At the r2SCAN+rVV10 level, C₁₄H₁₀N₂OS [Pc] shows a principal component of the electric field gradient at the oxygen site of 13.1 ×10²¹ V/m², an asymmetry parameter of the electric field gradient at O of 0.38, an O NQCC (absolute value) of 8.12 MHz, a max. NQR freq. (O) of 2.37 MHz, a principal component of the electric field gradient at the sulfur site of 16.7 ×10²¹ V/m² and an asymmetry parameter of the electric field gradient at S of 0.85.

According to r2SCAN+rVV10, intermetallic Ca₃Sc₂Bi₄ [C2/m] has a principal component of the electric field gradient at the scandium site of -0.93 ×10²¹ V/m², an asymmetry parameter of the electric field gradient at Sc of 0.15, a Sc NQCC (absolute value) of 4.96 MHz and a max. NQR freq. (Sc) of 1.06 MHz.

At the r2SCAN+rVV10 level, rubidium iron gallium selenide (Rb₂FeGaSe₄) [Fddd] shows a principal component of the electric field gradient at the rubidium site of 2.79 ×10²¹ V/m², an asymmetry parameter of the electric field gradient at Rb of 0.13, a Rb NQCC (absolute value) of 9.00 MHz, a max. NQR freq. (Rb) of 4.51 MHz, a principal component of the electric field gradient at the iron site of -0.86 ×10²¹ V/m² and an asymmetry parameter of the electric field gradient at Fe of 0.90.

According to r²SCAN, hydrated lime [P2₁/c] has a principal component of the electric field gradient at the calcium site of -1.90 ×10²¹ V/m², an asymmetry parameter of the electric field gradient at Ca of 0.71, a Ca NQCC (absolute value) of 1.87 MHz and a max. NQR freq. (Ca) of 0.380 MHz. Measurements on Ca(OH)2 (P-3m1) find a quadrupole coupling of 2.56 MHz (for Ca, for ⁴³Ca, by solid-state nuclear magnetic resonance, on a powder).

At the r2SCAN+rVV10 level, barium oxide (Ba₃O) [Cmme] shows a principal component of the electric field gradient at the oxygen site of -1.44 ×10²¹ V/m², an asymmetry parameter of the electric field gradient at O of 0.12, an O NQCC (absolute value) of 0.891 MHz and a max. NQR freq. (O) of 0.267 MHz.

According to r2SCAN+rVV10, potassium mercury plutonium selenide (KHgPuSe₃) [Cmcm] has a principal component of the electric field gradient at the potassium site of 0.129 ×10²¹ V/m², an asymmetry parameter of the electric field gradient at K of 0.19, a K NQCC (absolute value) of 0.188 MHz and a max. NQR freq. (K) of 0.095 MHz.

According to r²SCAN, Gd₃O₄Br [Cmcm] has a principal component of the electric field gradient at the bromine site of -7.29 ×10²¹ V/m², an asymmetry parameter of the electric field gradient at Br of 0.60, a Br NQCC (absolute value) of 54.4 MHz and a max. NQR freq. (Br) of 28.8 MHz.

At the r²SCAN level, CaEu2Al2Ge4 [C2/m] shows a principal component of the electric field gradient at the calcium site of 0.68 ×10²¹ V/m², an asymmetry parameter of the electric field gradient at Ca of 0.17, a Ca NQCC (absolute value) of 0.675 MHz, a max. NQR freq. (Ca) of 0.144 MHz, a principal component of the electric field gradient at the europium site of -5.45 ×10²¹ V/m² and an asymmetry parameter of the electric field gradient at Eu of 0.67.

According to r2SCAN+U+rVV10, Fr₄FeSbCl₁₂ [P4/mmm] has a principal component of the electric field gradient at the francium site of -8.25 ×10²¹ V/m², an asymmetry parameter of the electric field gradient at Fr of 0.37, a principal component of the electric field gradient at the iron site of 0.37 ×10²¹ V/m², an asymmetry parameter of the electric field gradient at Fe of 0.00, a principal component of the electric field gradient at the antimony site of -0.49 ×10²¹ V/m² and an asymmetry parameter of the electric field gradient at Sb of 0.00.

According to r²SCAN, ErNiBC [P4/nmm] has a principal component of the electric field gradient at the nickel site of 3.78 ×10²¹ V/m², an asymmetry parameter of the electric field gradient at Ni of 0.00, a Ni NQCC (absolute value) of 14.8 MHz, a max. NQR freq. (Ni) of 7.41 MHz, a principal component of the electric field gradient at the boron site of -1.62 ×10²¹ V/m² and an asymmetry parameter of the electric field gradient at B of 0.00.

According to r²SCAN, ZrMnCoSi2 [I-4m2] has a principal component of the electric field gradient at the zirconium site of -1.28 ×10²¹ V/m², an asymmetry parameter of the electric field gradient at Zr of 0.00, a Zr NQCC (absolute value) of 5.44 MHz, a max. NQR freq. (Zr) of 1.63 MHz, a principal component of the electric field gradient at the manganese site of 2.26 ×10²¹ V/m² and an asymmetry parameter of the electric field gradient at Mn of 0.00.

According to r2SCAN+rVV10, K2TlAgBr5 [Cmc21] has a principal component of the electric field gradient at the thallium site of 3.95 ×10²¹ V/m², an asymmetry parameter of the electric field gradient at Tl of 0.85, a principal component of the electric field gradient at the silver site of 10.2 ×10²¹ V/m² and an asymmetry parameter of the electric field gradient at Ag of 0.36.

According to r2SCAN+U, CeZnB5O10 [P21/c] has a principal component of the electric field gradient at the zinc site of 5.68 ×10²¹ V/m², an asymmetry parameter of the electric field gradient at Zn of 0.32, a Zn NQCC (absolute value) of 16.8 MHz and a max. NQR freq. (Zn) of 4.93 MHz.

According to r²SCAN, FrIn(SO₄)₂ [C2/m] has a principal component of the electric field gradient at the francium site of -17.3 ×10²¹ V/m², an asymmetry parameter of the electric field gradient at Fr of 0.64, a principal component of the electric field gradient at the indium site of -1.30 ×10²¹ V/m², an asymmetry parameter of the electric field gradient at In of 0.88, an In NQCC (absolute value) of 24.3 MHz and a max. NQR freq. (In) of 3.78 MHz.

At the r²SCAN level, yttrium zirconium niobium nitride (YZrNbN₃) [P2₁/m] shows a principal component of the electric field gradient at the niobium site of -2.37 ×10²¹ V/m², an asymmetry parameter of the electric field gradient at Nb of 0.55, a Nb NQCC (absolute value) of 18.3 MHz and a max. NQR freq. (Nb) of 2.98 MHz.

At the r²SCAN level, BaSeF₆ [R3̄m] shows a principal component of the electric field gradient at the barium site of 3.61 ×10²¹ V/m², an asymmetry parameter of the electric field gradient at Ba of 0.00, a Ba NQCC (absolute value) of 20.6 MHz, a max. NQR freq. (Ba) of 10.3 MHz, a principal component of the electric field gradient at the selenium site of -0.077 ×10²¹ V/m² and an asymmetry parameter of the electric field gradient at Se of 0.00.

At the r²SCAN level, lead titanium oxide [Imma] shows a principal component of the electric field gradient at the lead site of -1.48 ×10²¹ V/m², an asymmetry parameter of the electric field gradient at Pb of 0.23, a principal component of the electric field gradient at the titanium site of 0.096 ×10²¹ V/m², an asymmetry parameter of the electric field gradient at Ti of 0.50, a Ti NQCC (absolute value) of 0.575 MHz and a max. NQR freq. (Ti) of 0.120 MHz.

According to r²SCAN, hafnium indium aluminum carbide (Hf₄InAlC₂) [P3̄m1] has a principal component of the electric field gradient at the indium site of -25.5 ×10²¹ V/m², an asymmetry parameter of the electric field gradient at In of 0.00, an In NQCC (absolute value) of 476 MHz, a max. NQR freq. (In) of 79.3 MHz, a principal component of the electric field gradient at the aluminum site of -5.27 ×10²¹ V/m² and an asymmetry parameter of the electric field gradient at Al of 0.00.

At the r²SCAN level, intermetallic SrGa₃Al₄ [P4/mmm] shows a principal component of the electric field gradient at the strontium site of 1.28 ×10²¹ V/m², an asymmetry parameter of the electric field gradient at Sr of 0.00, a Sr NQCC (absolute value) of 9.46 MHz, a max. NQR freq. (Sr) of 1.58 MHz, a principal component of the electric field gradient at the aluminum site of -1.46 ×10²¹ V/m² and an asymmetry parameter of the electric field gradient at Al of 0.36.

According to r²SCAN, intermetallic Ti₆Ni₅Ga [P1̄] has a principal component of the electric field gradient at the gallium site of -3.29 ×10²¹ V/m², an asymmetry parameter of the electric field gradient at Ga of 0.54, a Ga NQCC (absolute value) of 13.6 MHz and a max. NQR freq. (Ga) of 7.11 MHz.

At the r²SCAN level, BaVSbO₆ [P3̄1c] shows a principal component of the electric field gradient at the oxygen site of 5.27 ×10²¹ V/m², an asymmetry parameter of the electric field gradient at O of 0.35, an O NQCC (absolute value) of 3.26 MHz and a max. NQR freq. (O) of 0.955 MHz.

At the r²SCAN level, strontium dicarbide [Immm] shows a principal component of the electric field gradient at the strontium site of -2.99 ×10²¹ V/m², an asymmetry parameter of the electric field gradient at Sr of 0.98, a Sr NQCC (absolute value) of 22.0 MHz, a max. NQR freq. (Sr) of 3.37 MHz, a principal component of the electric field gradient at the carbon site of -6.78 ×10²¹ V/m² and an asymmetry parameter of the electric field gradient at C of 0.00.

According to r²SCAN, nickel indium selenide (Ni₅InSe) [P4/mmm] has a principal component of the electric field gradient at the indium site of -2.48 ×10²¹ V/m², an asymmetry parameter of the electric field gradient at In of 0.00, an In NQCC (absolute value) of 46.2 MHz, a max. NQR freq. (In) of 7.70 MHz, a principal component of the electric field gradient at the selenium site of 5.04 ×10²¹ V/m² and an asymmetry parameter of the electric field gradient at Se of 0.00.

According to r2SCAN+rVV10, yttrium bismuth telluride (Y₄BiTe₃) [Cmmm] has a principal component of the electric field gradient at the bismuth site of -2.36 ×10²¹ V/m², an asymmetry parameter of the electric field gradient at Bi of 0.60, a Bi NQCC (absolute value) of 24.1 MHz and a max. NQR freq. (Bi) of 3.90 MHz.

At the r²SCAN level, strontium magnesium titanium nitride (SrMg₃TiN₄) [Cm] shows a principal component of the electric field gradient at the strontium site of 5.71 ×10²¹ V/m², an asymmetry parameter of the electric field gradient at Sr of 0.85, a Sr NQCC (absolute value) of 42.1 MHz, a max. NQR freq. (Sr) of 6.59 MHz, a principal component of the electric field gradient at the titanium site of 4.26 ×10²¹ V/m² and an asymmetry parameter of the electric field gradient at Ti of 0.53.

At the r2SCAN+rVV10 level, LaIrI [P-3m1] shows a principal component of the electric field gradient at the lanthanum site of -6.80 ×10²¹ V/m², an asymmetry parameter of the electric field gradient at La of 0.00, a La NQCC (absolute value) of 33.9 MHz, a max. NQR freq. (La) of 7.26 MHz, a principal component of the electric field gradient at the iodine site of 2.99 ×10²¹ V/m² and an asymmetry parameter of the electric field gradient at I of 0.00.

At the r2SCAN+rVV10 level, titanium ditelluride [R3̄m] shows a principal component of the electric field gradient at the titanium site of -2.85 ×10²¹ V/m², an asymmetry parameter of the electric field gradient at Ti of 0.00, a Ti NQCC (absolute value) of 17.0 MHz, a max. NQR freq. (Ti) of 3.65 MHz, a principal component of the electric field gradient at the tellurium site of -12.4 ×10²¹ V/m² and an asymmetry parameter of the electric field gradient at Te of 0.00.

At the r²SCAN level, SrPdGeSi₂ [I4mm] shows a principal component of the electric field gradient at the strontium site of 1.45 ×10²¹ V/m², an asymmetry parameter of the electric field gradient at Sr of 0.00, a Sr NQCC (absolute value) of 10.7 MHz, a max. NQR freq. (Sr) of 1.79 MHz, a principal component of the electric field gradient at the palladium site of -1.43 ×10²¹ V/m² and an asymmetry parameter of the electric field gradient at Pd of 0.00.

According to r²SCAN, scandium copper aluminum silicide (Sc₃CuAl₃Si₂) [P6̄2m] has a principal component of the electric field gradient at the silicon site of -2.55 ×10²¹ V/m² and an asymmetry parameter of the electric field gradient at Si of 0.00.

At the r²SCAN level, intermetallic ScMgRhIn₃ [Pmma] shows a principal component of the electric field gradient at the scandium site of -3.10 ×10²¹ V/m², an asymmetry parameter of the electric field gradient at Sc of 0.65, a Sc NQCC (absolute value) of 16.5 MHz, a max. NQR freq. (Sc) of 3.37 MHz, a principal component of the electric field gradient at the magnesium site of -3.10 ×10²¹ V/m² and an asymmetry parameter of the electric field gradient at Mg of 0.09.

According to r²SCAN, intermetallic LaZn₂Ga₂ [P4/nmm] has a principal component of the electric field gradient at the lanthanum site of 5.71 ×10²¹ V/m², an asymmetry parameter of the electric field gradient at La of 0.00, a La NQCC (absolute value) of 28.5 MHz and a max. NQR freq. (La) of 6.10 MHz.

At the r²SCAN level, ordered Hf₀.₅Ti₀.₅In [P4/mmm] shows a principal component of the electric field gradient at the hafnium site of 10.5 ×10²¹ V/m², an asymmetry parameter of the electric field gradient at Hf of 0.00, a Hf NQCC (absolute value) of 855 MHz, a max. NQR freq. (Hf) of 183 MHz, a principal component of the electric field gradient at the titanium site of 2.88 ×10²¹ V/m² and an asymmetry parameter of the electric field gradient at Ti of 0.13.